Computed values

When LiTlO (#186) is calculated with r2SCAN+D3(BJ), the atomic volume is 16 Å3/atom.
We ran r2SCAN+D3(BJ) on C2N2S2Se (#62) (+3.6% (001) biaxial strain) and found that its atomic volume is 20 Å3/atom. When unstrained C2N2S2Se (Pnma) is measured, the volume is 20.37 Å³/atom (diffraction).
When Hf3Zr3GeSi2 (#189) is calculated with DFT (LDA), the atomic volume is 19 Å3/atom.
When In2SnGeTe4 (#10) is calculated with SOGGA, the atomic volume is 28 Å3/atom.
When Mn2Co3Ge (#164) (P = 6 GPa) is calculated with MS-PBEl, the atomic volume is 11 Å3/atom.
We ran MACE-MPA-0 (machine-learned potential) on LiLuCl4 (#88) (-1.2% (100) biaxial strain) and found that its atomic volume is 22 Å3/atom.
When Na2AgTl3S6 (#12) (+1.5% (001) biaxial strain) is calculated with DFT (r2SCAN), the atomic volume is 22 Å3/atom.
We ran DFT (r2SCAN) on scheelite-type lead(II) tungstate (#88) ([001] axis strained uniaxially by -0.5%) and found that its atomic volume is 15 Å3/atom. When unstrained PbWO4 (I41/a) is measured, the volume is 14.89 Å³/atom (diffraction).
When Al3B4P5As2 (#44) (+0.75% (010) biaxial strain) is calculated with DFT (PBEsol), the atomic volume is 16 Å3/atom.
When MnCoZn2 (#139) (P = 9 GPa) is calculated with DFT (r2SCAN), the atomic volume is 12 Å3/atom.
When Cd2Zn3S2Te3 (#160) (+1% (0001) biaxial strain) is calculated with PET-OMat-S+D3(BJ) (machine-learned potential), the atomic volume is 27 Å3/atom.
When TiNbAlC (#164) (P-3m1 ordering, 0% unlike pairs) is calculated with DFT (r2SCAN), the atomic volume is 14 Å3/atom.